Computed values

According to r2SCAN+rVV10, BaCaIn4As2P2 in P-3m1 has a ΔHf of -0.77 eV/atom.
According to DFT-r2SCAN, orthorhombic Sr-La-Zn-Tl compound SrLaZnTl in Cmcm has a ΔHf of -0.40 eV/atom.
According to r2SCAN+U, hexagonal Ni4SiO7 in P63 has a max. atomic moment of 1.68 μ_B, a saturation magnetisation μ_0M_s of 0.00 T and a ferromagnetic stabilization energy relative to the lowest competing magnetic order of -8 meV per magnetic atom.
At the DFT-r2SCAN level, ErTaRu2 in Fm-3m shows a ΔHf of -0.49 eV/atom.
At the DFT-r2SCAN level, tetragonal Nb-Ga compound NbGa3 in I4/mmm shows a ΔHf of -0.35 eV/atom.
According to r2SCAN+rVV10, trigonal Hf16Ga7N16Cl16 in P-3 has a net magnetic moment μ of 0.00 Bohr magnetons per atom.
According to DFT-r2SCAN, chalcopyrite zinc germanium arsenide has a κ_lat along the a axis at 300 K from the phonon Boltzmann equation in r2SCAN of 19.28 W/(m·K), a b-axis κl at T = 300 K obtained by solving the BTE with the r²SCAN functional of 19.28 W/(m·K), a κL along c at 300 K (r2SCAN-BTE) of 20.06 W/(m·K), a phonon MFP at 50% of cumulative κL at 300 K from the Boltzmann transport equation with r2SCAN of 210.2 nm, an isotropic average of the lattice thermal conductivity tensor at 300 K without isotopic disorder (phonon Boltzmann equation, r2SCAN meta-GGA) of 20.15 W/(m·K) and a proportion of heat-carrying phonon scattering due to four-phonon interactions in an r2SCAN BTE calculation at 300 K of 8.5 %. In experiments on ZnGeAs2 (I-42d), the thermal conductivity is 0.11 W/(cm K) (300 K) and the thermal conductivity is 11 W/(m K) (300 K).
At the PBEsol+DMFT at 600 K with no U on the anions, paramagnetic, at long wavelengths level, tetragonal iron rhodium oxide (FeRh2O4) in I41/amd (double counting: following, bands: pbesol, kelvin: 600, wavelength: 633) shows a static electronic refractive index (DFT+DMFT) of 3.01.
According to DFT-r2SCAN, rhombohedral Sc2Y2BaLi2Te6 in R-3m has a flat-surface absorptance averaged over the solar spectrum of 61 %, a visible light transmittance of a film 10 nm thick of 83 %, a plasmonic quality factor −ε1/ε2 at 633 nm of 0.00, a R at 633 nm of 17 %, a polarised reflectance contrast ΔR at 633 nm of 16 points and an a* − b* of 28.
At the DFT-r2SCAN level, monoclinic radium strontium mercury silicide (Ra2Sr2HgSi) in P21/m shows a bulk modulus K of 22 GPa.
At the r2SCAN, quasi-harmonic to first order level, monoclinic hafnium rhodium platinum boride (Hf2Rh5PtB) in Cm shows an αV/3 at 300 K (r2SCAN) of 8.3 ppm/K, an average linear thermal expansion coefficient from 300 to 1000 K calculated with r2SCAN of 8.8 ppm/K, a r2SCAN-calculated mean Grüneisen constant at 300 K of 2.14 and an isochoric temperature derivative of pressure at 300 K from r2SCAN of 5.69 MPa/K.
According to DFT-HSE06, monoclinic thallium scandium telluride (TlSc3Te5) in C2/m has a calculated band gap Eg of 1.09 eV.
At the G0W0@r2SCAN level, monoclinic Ca5B3O9F in Cm shows a calculated lowest direct G₀W₀ quasiparticle gap including SOC of 7.32 eV and a calculated G0W0+SOC direct–fundamental gap difference of 0.00 eV.
At the r2SCAN+rVV10 level, monoclinic magnesium hafnium sulfide (MgHf3S6) in C2/m shows a transparency bandwidth above the lowest plasmon energy of 0.98 eV, a spectral width of the hyperbolic region of 0.77 eV, a C* (CIE L*C*h) of 24, a CIE L* of 47, a red–green coordinate a* of 1 and a colour coordinate b* of -24.
According to G0W0@r2SCAN (with r2SCAN's spin-orbit coupling added), trigonal gallium aluminum phosphide (GaAlP2) in P3m1 has a calculated lowest direct G₀W₀ quasiparticle gap including SOC of 2.67 eV and a calculated G0W0+SOC direct–fundamental gap difference of 0.21 eV.
At the TASK level, InGeI3 in R3c shows an excess of the minimum direct energy gap over Eg (DFT, TASK functional) of 0.02 eV.
At the r2SCAN+U level, Cs3MoO4 in Pnma (remark: the magnetic order is undecided) shows a max. atomic moment of 0.41 μ_B, a saturation magnetisation μ_0M_s of 0.06 T and a ferromagnetic stabilization energy relative to the lowest competing magnetic order of 0.0 meV per magnetic atom.
At the DFT-r2SCAN level, rhombohedral calcium yttrium nitride (Ca4YN3) in R-3m shows a ΔHf of -1.15 eV/atom.
At the r2SCAN+rVV10 level, rock-salt PbTe in Fm-3m shows a calculated density of 8.13 g/cm3, an energy relative to competing phases of -282 meV atom⁻¹ and a cohesive energy of 3.29 eV/atom. Experimentally, it has a density of 8.16 g/cm³ (300 K) and a cohesive energy of 465 kJ/mol (heats of formation).
At the r2SCAN+rVV10 level, the (102) surface of AgGaTe2 in I-42d shows a specific surface energy of 0.43 J m⁻².
According to HSE06+D3, rhombohedral PTeI in R3m has a net magnetic moment μ of 0.00 Bohr magnetons per atom.
According to r2SCAN+rVV10, cubic Ir-Ga-Al compound Ir2GaAl in Fm-3m has a shear elastic modulus of 97 GPa and a Young's modulus of 260 GPa.
According to r2SCAN+rVV10, TaC in P63/mmc has a bulk modulus K of 340 GPa. Measurements on TaC (Fm-3m) find a bulk modulus of 330 GPa.
According to r2SCAN, from the optical spectrum, cubic lanthanum zirconium nitride (LaZrN2) in Fd-3m has a free-carrier plasma energy of 4.67 eV.